Crystal, Symmetry, Case, Method, Theoretical E_gap [eV], measured
ordered Zn0.25Cd0.75O, P-43m, +2.25% uniaxial strain along [001], HSE06, 1.19, "unstrained Zn0.25Cd0.75O (alloy, Fm-3m): optical gap 2.8 eV"
FeBr2, -, "isolated sheet, +2% biaxial strain in its plane", r2SCAN, 0.00, -
ordered SrZr0.5Ti0.5O3, Fm-3m, -, WC, 2.38, -
Ba2SrSi6N2O12, P3, -, GLLB-SC, 8.22, -
VWC2, Pmm2, on the lattice of TaWC2, AM05, 0.00, -
TiV2, Fd-3m, -0.75% uniaxial strain along [111], r2SCAN, 0.00, -
SnSi4Ge5, Cm, +1.2% biaxial strain in the (010) plane, HSE06@PBE, 0.73, -
ordered LiCa0.5Sr0.5H3, P4/mmm, -, rSCAN, 2.06, -
ordered HgS0.8Te0.2, I-4m2, on the lattice of Cd5S4Te, vdW-DF-cx, 0.00, -
ordered Cd0.5Zn0.5S0.5Se0.5, P3m1, on the lattice of HgZnSSe, HSE06+D3(BJ), 1.84, "Cd0.5Zn0.5S0.5Se0.5 (wurtzite, P63mc): band gap 2.43 eV (film, 300 K, optical transmission)"
Sc2InN3, P-3m1, -, HSE06, 1.48, -
wurtzite ZnO, P6_3mc, -, GW (G0W0 from PBE), 1.89, band gap 3.37 eV (300 K)
ordered Ge2.5Si0.5N4, I-4, -, HSE06@PBE, 3.74, -
ordered Zr0.5Hf0.5O2, P2_1, -, HSE06, 5.35, -
ordered Hf0.25Ti0.75Si, Pm, "-4.5% biaxial strain in the (001) plane, other dimensions held", PBEsol, 0.00, -
Y2TaAsO8, Cm, -1% biaxial strain in the (100) plane, HSE06, 4.36, -
LiBS2, R3m, at 4 GPa, mBJ, 1.53, -
Pd2Ni2GeSi3, Pm, "-3.6% biaxial strain in the (010) plane, other dimensions held", PBE, 0.00, -
Al2CO, P-6m2, at 9 GPa, PBE0@PBE, 3.91, -
CSi7, R3, +1.6% biaxial strain in the (0001) plane, PBEsol, 0.00, -
Na2CO3, C2/m, "+1.5% biaxial strain in the (001) plane, other dimensions held", PBE0@PBE, 6.34, -
monoclinic NaOH, -, -, GW (G0W0 from PBE), 5.93, -
stannite Cu2HgSnSe4, I-42m, +4.5% uniaxial strain along [001], r²SCAN0, 1.09, "unstrained Cu2HgSnSe4 (stannite, I-42m): band gap 0.17 eV (300 K, direct)"
SiO2, Ima2, -1.6% biaxial strain in the (001) plane, HSE06@PBE, 7.45, "unstrained SiO2 (hexagonal, P3121): band gap 8.9 eV (direct)"